With PBE+U, we obtain for Ba4TiMn3O12 (Cmmm) a V/N of 12.8 Å3/atom. With DFT (PBEsol), we obtain for LaZn (Pm-3m) a V/N of 25.1 Å3/atom. Experimentally, it has a volume of 26.37 Å³/atom (diffraction). With PBE0, we obtain for Cd3HgSeSTe2 (P3m1) a calculated band gap Eg of 1.14 eV. With DFT (PBEsol), we obtain for ordered Ba0.75Sr0.25 (P63/mmc) a mean density of states in a window of roughly ±0.2 eV centred on EF of 1.603 states/eV per atom. Calculations on Y2GaP3 (P-6m2) (on the lattice of Sc2GaP3) with DFT (PBE) yield a mean density of states in a window of roughly ±0.2 eV centred on EF of 0.468 states/eV per atom. With PBE+D3(BJ), we obtain for ordered MoS0.5Se1.5 (P-3m1) (+1.6% biaxial strain in the (0001) plane) a total energy per atom referenced to zero strain of 6.634 meV atom⁻¹ and a mean biaxial stress (tension positive) of 3.544 GPa. With rSCAN, we obtain for VSiCSn (P3m1) (remark: doubtful: it includes the strain energy of another functional's geometry) an E_form of 0.62 eV atom⁻¹. Calculations on ordered HTa0.5Nb0.5O3 (R3) with DFT (PBEsol) yield a harmonic average of the effective mass of holes over crystal directions of 0.890 mₑ. With PET-OMAD-S+D3(BJ) (machine-learned potential), we obtain for PbF2 (P42/mnm) (at 2.5 GPa) (remark: without LO-TO splitting) an ω_max(Γ) of 401 cm-1. Experimentally, PbF2 (Fm-3m) at ambient pressure has a highest zone-centre phonon of 257 cm⁻¹ (300 K, Raman scattering). Calculations on Ag6InSn (Pmm2) with r²SCAN+D3(BJ)+SOC yield a mean density of states in a window of roughly ±0.2 eV centred on EF of 0.294 states/eV per atom. With rigid-ion Morse (force field), we obtain for B1 SrO (at 5 GPa) (remark: without LO-TO splitting) an ω_max(Γ) of 338 cm-1. Measurements on SrO (Fm-3m) at ambient pressure find a highest zone-centre phonon of 224.2 cm⁻¹ (TO mode). With HSE06+D3(BJ), we obtain for Lu2TaPO8 (Cm) a calculated minimum vertical band gap of 4.965 eV.